DFT-r2SCAN run on α-Cr2O3, under biaxial strain of +1% in the (10-10) plane finished: largest spin moment on one atom = 2.802 μB, energy relative to the unstrained cell = 2.157 meV/atom, mean in-plane stress, positive in tension = 3.837 GPa; vs lab value: unstrained Cr2O3 (corundum, R-3c): ordered moment 2.76 μB (for Cr)
r2SCAN+rVV10 run on ordered In0.75Al0.25P [#156] finished: calculated smallest direct gap = 1.562 eV; vs lab value: In0.75Al0.25P (alloy, P63mc): band gap 2.05 eV (nanostructure, 300 K, cathodoluminescence)
DFT-PBEsol run on Ru4Ir3 [P3m1], at 6 GPa finished: volume = 13.4 Å³/atom
DFT-PBE run on GeSi2N4 [P21/m] finished: volume = 11.3 Å³/atom
MACE-MPA-0 (machine-learned potential) run on InCu7O4 [#10], under biaxial strain of +3% in the (100) plane finished: volume = 14.4 Å³/atom
DFT-r2SCAN run on SnSc2Te4 [I-4m2] finished: hole mass (harmonic mean over directions) = 0.444 m_e
DFT-PBEsol run on Sc3NiSi3 [#12] finished: lattice constant a = 9.729 Å, lattice constant b = 3.945 Å, lattice constant c = 12.69 Å, density = 4.036 g/cm³, mean distance to the nearest neighbour = 2.499 Å, β of the conventional cell = 110.2 °
r2SCAN+rVV10 run on AlB3N2Sb2 [#25] finished: density of states within about 0.2 eV of the Fermi level = 0.093 states/eV per atom
PET-MAD-S 1.6 (machine-learned potential) run on hcp Ru [P63/mmc], at 6 GPa (remark: without LO-TO splitting) finished: highest zone-center phonon frequency = 245 cm-1
HSE06@PBE run on ordered Cd0.25Zn0.75Te [#38], ε_[001] = +0.8%, uniaxial finished: calculated band gap = 1.60 eV
TPSS run on IrHf2TaO8 [#35] (remark: doubtful) finished: mean electron effective mass = 0.63 m_e
DFT-PBEsol run on TaTiN2 [#44] finished: volume = 10.1 Å³/atom